First-principles data

With DFT-PBEsol, we obtain for NiAsSe in Pmn2$_{1}$, orthorhombic an average volume per atom of 16.7 Å3/atom. In the lab, NiAsSe (P213) shows a volume of 16.66 Å³/atom (diffraction).
Calculations on MgGeN$_{2}$ in R$\bar{3}$m, rhombohedral (under uniaxial strain of +0.5% in the [11$\bar{2}$0] direction) with PBEsol+D3 yield an average volume per atom of 9.5 Å3/atom.
Calculations on KCaBr3 in Cmcm with DFT-PBEsol yield an average volume per atom of 31.4 Å3/atom.
With DFT-PBEsol, we obtain for Ce2O2S in P-3m1 an average volume per atom of 17.6 Å3/atom.